MACE-MPA-0 (machine-learned potential) predicts that SrMgS2O8 (R-3) (-1.5% biaxial strain in the (0001) plane) has an atomic volume of 12.1 Å³ per atom.
DFT (PBEsol) predicts that Cr$_{3}$Al (Pm$\bar{3}$n) has an atomic volume of 11.7 Å³ per atom.
HSE06+D3(BJ) gives silica (SiO$_{2}$) (Ibam) (at 6 GPa) an atomic volume of 10.6 Å³ per atom. Experiment gives SiO2 (P3221) at ambient pressure a volume of 12.55 Å³/atom (diffraction).
r2SCAN+SOC predicts that CaY$_{3}$Au$_{4}$Li$_{4}$ (Cm) has a formation energy from the elements of -0.60 eV per atom.
PET-MAD-S 1.6 (machine-learned potential) predicts that Mg$_{4}$RhPd$_{2}$Au (R$\bar{3}$m) (+2% strain applied along the [0001] axis) has an atomic volume of 15.9 Å³ per atom.
PBE0-1/3 predicts that InGa$_{2}$AsP$_{2}$ (I$\bar{4}$m2) has a calculated minimum direct band gap of 2.719 eV.
PBEsol+D4 gives Cs$_{3}$TeO$_{4}$F (P$\bar{4}$3m) a lowest Γ-point phonon frequency excluding acoustic modes (imaginary reported as negative) of 27.37 1/cm.
BEEF-vdW predicts that MgSc$_{2}$In (P4/mmm) has a calculated bandgap energy of 0.00 eV.
r2SCAN meta-GGA predicts that NbWV$_{2}$Ge$_{2}$ (P4mm) has a lowest Γ-point phonon frequency excluding acoustic modes (imaginary reported as negative) of 84.79 1/cm.
HSE06 hybrid DFT predicts that rhombohedral barium titanate (ε$_{biax}$ = +2.4% in the (0001) plane) has a calculated bandgap energy of 4.09 eV. Measurements on BaTiO3 (P4mm) find a band gap of 3.3 eV (n-type).
PET-OMat-S (machine-learned potential) predicts that MgScIrSi (F-43m) has a G$_{H}$ of 43.62 GPa, a VRH Young's modulus of 118.0 GPa, an elastic modulus C$_{11}$ of 161.1 GPa, an elastic modulus C$_{12}$ of 120.4 GPa, an elastic modulus C$_{44}$ of 72.20 GPa and a ν$_{VRH}$ of 0.353.
DFT-LDA predicts that LiNbTe$_{2}$ (P6$_{3}$/mmc) has an atomic volume of 21.9 Å³ per atom.
r2SCAN meta-GGA predicts that Cu$_{2}$InScO$_{4}$ (P2/m) (at the lattice parameters of Cu$_{2}$InAlO$_{4}$) has a calculated minimum direct band gap of 2.055 eV.
HSE06 hybrid DFT predicts that ZrAu2Al (Fm-3m) has a D(E) averaged from about 0.2 eV below to about 0.2 eV above E$_{F}$ of 0.287 states/eV per atom and a Fermi-surface average of v$_{F}$ of 8.177 10⁵ m/s.
r2SCAN+rVV10 gives Tl2BaSn2Te4 (C2/m) (-1.5% uniaxial strain along [010]) an atomic volume of 35.6 Å³ per atom.
WC predicts that La$_{2}$NBi (P4/nmm) has a calculated bandgap energy of 0.00 eV.